Calculated properties

With PET-OMat-S (machine-learned potential), we obtain for high-temperature trivanadium pentoxide (space group No. 15) (at 7.5 GPa) a volume of 10.5 Å³ per atom. Measurements on V3O5 (C2/c) at ambient pressure find a volume of 10.17 Å³/atom (diffraction).